Simulation summary

At the PW91 level, cubic Br$_{6}$K$_{2}$Pt (111) (5.8 Å film) shows an ionization potential of 6.3 eV.
According to DFT-LDA, Fe$_{2}$Si (001) (I4/mmm) (4.4 Å film) has a total magnetic moment per atom of 1.3 μB/atom.
According to PBE+D3, a sheet of CuAl2S4 (remark: doubtful) has a work function φ of 6.7 eV.
At the GGA-PBE level, Cd$_\text{Ga}$ in CuAu-ordered In$_{0.5}$Ga$_{0.5}$Sb (25% Cd) shows an a-axis lattice constant of 4.576 Å, a lattice parameter c of 6.454 Å, an average nearest-neighbor distance at the 4-coordinate dopant site of 2.799 Å and a change in cell volume per atom of 1.718 %.
At the vdW-DF2 level, a two-dimensional crystal of AlGa$_{3}$Se$_{2}$Te$_{2}$ (remark: doubtful: it includes the strain energy of another functional's geometry) shows a ΔH$_{f}$ of -0.4 eV per atom.
At the DFT-LDA level, Pb$_\text{Mo}$ (next to 4 Mo and 4 W) in Mo$_{2}$W (C2/m) (1 in 24) shows a density of states within about 0.4 eV of the Fermi energy of 0.581 states/eV per atom.
According to MACE-MPA-0 (machine-learned potential), LuORbS (R3m) has a K$_{0}$ of 63 GPa.
Experimentally, In5P3As2 (alloy, F-43m) has a band gap of 0.93 eV (film, 4 K, photoluminescence). According to GGA-PBE, the (010) surface of In5P3As2 (Cm) (4.3 Å film) has a computed E$_{gap}$ of 1.7 eV.
At the optB86b-vdW level, Hf$_\text{La}$ in rhombohedral AlLaO$_{3}$ (R-3c) (1 in 8) (remark: doubtful: it includes the strain energy of another functional's geometry) shows a substitutional energy of 4.2 eV.
According to GGA-PBEsol, CsRbSe$_{4}$Te (Cm) has a K$_{0}$ of 16 GPa.
According to PBE+D3, a two-dimensional crystal of 3R-InSe (1 layer) has an ionization potential of 6.0 eV.
At the HSE06 hybrid DFT level, Se$_\text{i}$[0] in MnSe (C2/m) (under +2% of biaxial strain in the (11-20) plane, 36-atom cell) shows a largest atomic spin magnetic moment of 4.403 μB.
According to PET-OMAD-S (machine-learned potential), Mo$_{3}$N$_{4}$Ti (P-6m2) has a Voigt–Reuss–Hill shear modulus of 204.0 GPa, an aggregate Young's modulus Y (VRH) of 504.0 GPa, an elastic modulus C$_{11}$ of 553.0 GPa, an elastic modulus C$_{12}$ of 181.2 GPa, an elastic modulus C$_{13}$ of 181.4 GPa and an elastic modulus C$_{33}$ of 669.6 GPa.
According to PET-OMat-S (machine-learned potential), Ge$_{6}$Ni$_{5}$Pd$_{3}$Si$_{2}$ (Pm) has a V/N of 14 Å^3/atom.
At the GGA-PBE level, O$_{3}$Te (100) (Pnma) (5.3 Å film) shows an EA of 7.6 eV.
At the DFT-LDA level, GeHfO$_{4}$ (100) (Cmmm) (6.5 Å film) shows a mean distance to the closest neighbouring atom of 1.870 Å, a separation of the film's two opposite outermost atomic planes of 6.217 Å and a smallest interatomic separation of 1.752 Å.
In the lab, AlAs (zincblende, F-43m) shows a density of 3.76 g/cm³. According to r2SCAN meta-GGA, AlAs (Pa-3) has an a-axis lattice constant of 6.968 Å, a volumetric mass density of 4.002 g/cc, a mean distance to the closest neighbouring atom of 2.409 Å and a smallest interatomic separation of 2.409 Å.
According to GGA-PBEsol, As$_{2}$Ga$_{3}$Sb (100) (C2) (18.5 Å film) has a surface formation energy of 0.6 J/m^2.
According to GGA-PBE, Se$_\text{Te}$[0] in ordered WSe$_{1.5}$Te$_{0.5}$ (P3m1) (24-atom cell, from the pure elements) (remark: doubtful: it includes the strain energy of another functional's geometry) has a formation enthalpy of -1.1 eV.
Experiment gives N4Si3 (phase not stated) a mean surface energy of 1.8 J/m² (powder, clean, not oxidised). At the PET-OMat-S (machine-learned potential) level, beta-N$_{4}$Si$_{3}$ (0001) (P6$_{3}$/m) (7.3 Å film) shows a surface formation energy of 2.7 J/m^2.
According to PET-OMat-S (machine-learned potential), V$_\text{Zr}$[0] in CInMgZr (P-6m2) (32-atom cell, from the pure elements) has a formation enthalpy of 5.0 eV.
At the revPBE+D3 level, rock salt BaS (110) (15.7 Å film) shows a surface formation energy of 0.9 J/m^2.
When AsMn (P63/mmc) is measured, the saturation moment per atom is 1.7 μB (NiAs type, extrapolated to 0 K, magnetization). According to GGA-PBE, α-AsMn has a total magnetic moment per atom of 1.4 μB/atom.
At the PBE+SOC level, AsNbSi (100) (P4/nmm) (10.5 Å film) shows a work function φ of 4.4 eV.